Compound; Space group; Case; measured; Method; Remark; Result
monoclinic MgZnO2; Cm; under 3 GPa; Mg0.5Zn0.5O (alloy): band gap = 4.5 eV (film); PBE+D3(BJ); -; theoretical electronic band gap 2.03 eV
HgTe; F-43m; +1.6% uniaxial strain along [001]; HgTe (zinc blende, F-43m): highest zone-centre phonon = 116 cm⁻¹ (film, 1.5 K, resonant Raman scattering); MACE-MPA-0+D3(BJ) (machine-learned potential); without LO-TO splitting; maximum zone-center phonon frequency (no LO-TO splitting) 107 cm-1
rhombohedral Al3GaO6; R3; +2% (0001) biaxial strain, out-of-plane dimension fixed; Al3GaO6 (alloy, R-3c): band gap = 7.88 eV (film, XPS energy-loss onset); HSE06@PBE; -; theoretical electronic band gap 6.09 eV
monoclinic Sc2InBiO6; Cm; -; -; SCAN; -; hole effective mass (harmonic mean over directions) 1.743 mₑ
orthorhombic SnGe2O6; C222; -; -; r2SCAN; doubtful: it includes the strain energy of another functional's geometry; E_form -1.58 eV atom⁻¹
HfS2; -; 2D sheet; -; HSE06; -; theoretical electronic band gap 2.14 eV
WMoS2Se2; R3m; -; -; PBE+D3(BJ); -; lowest optical phonon frequency at Γ (imaginary shown as negative) 30.28 cm-1
Y2MnAlO6; P4/mmm; -; -; LDA; doubtful; net magnetic moment μ 0.22 μB per atom
tetragonal TaCuAl2; I4/mmm; -; -; PBE; -; "electronic density of states near the Fermi level (within about 0.2 eV) 1.120 states/eV per atom; mean Fermi speed 2.748 10⁵ m/s"
HfZr3Ti2N6; Cm; -0.5% biaxial strain in the (001) plane; -; PBEsol; -; mean atomic volume 10.9 A^3/atom
monoclinic ZrO2; P21/c; -; formation enthalpy = -258.1 kcal/mol (monoclinic); PBE; doubtful: it includes the strain energy of another functional's geometry; E_form -3.41 eV atom⁻¹
rhombohedral Li2Cr3BiO8; R-3m; -; -; PBE+U; -; net magnetic moment μ 0.00 μB per atom